Benchmark for Pr2Ga (Pnma)

Volume: expt.: 28.10 Å³/atom (diffraction) | calculated: r²SCAN+rVV10 28.4 Å³/atom; rev-vdW-DF2 28.24 Å³/atom; DFT (r2SCAN) 28.95 Å³/atom